DFT results

Crystal	Symmetry	Method	Remark	Result	measured
hexagonal CsCoBr$_3$	P6$_3$/mmc	r2SCAN+rVV10	the magnetic order is undecided	largest atom-resolved magnetic moment 2.57 μB	-
cubic CsVCl$_3$	Pm$\bar{3}$m	r2SCAN+rVV10	-	largest atom-resolved magnetic moment 2.49 μB; μ$_{0M}$ 0.00 T; E(lowest non-FM order) − E(FM) -57 meV per magnetic atom	CsVCl3 (CsNiCl3 type, P63/mmc): ordered moment = 1.97 μB (for V)
cubic Mn$_2$CrO$_4$	Fd$\bar{3}$m	r2SCAN+rVV10	-	largest atom-resolved magnetic moment 4.01 μB; μ$_{0M}$ 0.00 T	Mn2CrO4 (spinel): saturation moment per atom = 0.154 μB
LaYbO$_3$ perovskite	-	DFT-r2SCAN	-	largest atom-resolved magnetic moment 0.93 μB; μ$_{0M}$ 0.16 T; E(lowest non-FM order) − E(FM) 1 meV per magnetic atom	ordered moment = 0.87 μB (for Yb, 1.5 K, neutron powder diffraction)